1. Ti3CN2 (space group #63): PET-OMat-S (machine-learned potential) average volume per atom 9.8 Å³ per atom
2. TiTaC2 (space group #166), +1.5% isotropic strain within the (0001) plane: PET-OMat-S (machine-learned potential) average volume per atom 11.0 Å³ per atom
3. TiSiO4 (space group #65), -3% isotropic strain within the (001) plane: rigid-ion Morse (force field) average volume per atom 9.0 Å³ per atom
4. NbWMoS6 (space group #8), +1% isotropic strain within the (100) plane: PBE+D3(BJ) average volume per atom 17.7 Å³ per atom
5. Sn3C2Ge (space group #119): PET-OMAD-S (machine-learned potential) average volume per atom 19.5 Å³ per atom
6. A-type Y2O3 (space group P-3m1): vdW-DF-cx average volume per atom 13.4 Å³ per atom; vs observed: Y2O3 (Ia-3): volume 14.91 Å³/atom (diffraction)
7. Cr2PtP (space group C2): PBE average volume per atom 13.1 Å³ per atom
8. La2ScTaO7 (space group #65): MACE-MPA-0 (machine-learned potential) average volume per atom 14.5 Å³ per atom
9. Mo2Al2Cu (space group I4mm): PBE average volume per atom 14.7 Å³ per atom
10. MgZnO2 (space group P3m1), +2% biaxial strain in the (0001) plane: PET-MAD-S 1.6 (machine-learned potential) average volume per atom 11.9 Å³ per atom
11. LiHNb2O6 (space group R3), at 3 GPa: MACE-MPA-0 (machine-learned potential) average volume per atom 10.1 Å³ per atom
12. ilmenite-type MnGeO3 (space group R-3), at 10 GPa: r²SCAN average volume per atom 9.9 Å³ per atom; vs observed: MnGeO3 (Pbca) at ambient pressure: volume 12.20 Å³/atom (diffraction)